orthorhombic SnPbS₂ (space group Amm2, #38); HSE06; computed energy gap: 0.99 eV [experimental value: SnPbS2 (Pnma): optical gap = 1.05 eV]
RuNi3Cu2 (space group P3m1); PBEsol; net spin moment: 0.22 μ_B/atom
monoclinic InAg₂Ni₃ (space group C2, #5); r²SCAN; N(E) within ~0.2 eV of E_F: 0.768 states/eV per atom
trigonal Ga₆N₂P₃As (space group P3m1, #156); MACE-MPA-0 (machine-learned potential); c44: 31.66 GPa; Poisson's ratio (Voigt–Reuss–Hill average): 0.303; hardness (Vickers, empirical estimate): 5.418 GPa; longitudinal wave speed c_L in a polycrystal: 5.201 km/s; transverse sound velocity v_t of the polycrystalline aggregate: 2.763 km/s; Debye characteristic temperature from elastic data: 350.2 K
orthorhombic AlLa₂Si₂ (space group Immm, #71); HSE06; N(E) within ~0.2 eV of E_F: 0.519 states/eV per atom; polycrystalline shear modulus in the Voigt-Reuss-Hill approximation: 53.76 GPa; Hill-averaged Young's modulus: 130.4 GPa; Poisson's ratio (Voigt–Reuss–Hill average): 0.213; longitudinal wave speed c_L in a polycrystal: 5.363 km/s; transverse sound velocity v_t of the polycrystalline aggregate: 3.240 km/s
trigonal W₂ScNaO₈ (space group P-3m1, #164); r²SCAN; CBM effective mass: 1.16 m₀
orthorhombic Pt₃Sr₄P (space group Pmm2, #25); LDA; N(E) within ~0.2 eV of E_F: 0.310 states/eV per atom
ZrP2O6H2 (space group P-3m1), +1.6% biaxial strain in the (0001) plane; rev-vdW-DF2; cell volume per atom: 12.7 Å^3/atom [experimental value: unstrained ZrP2O6H2 (P-3m1): volume = 12.89 Å³/atom (diffraction)]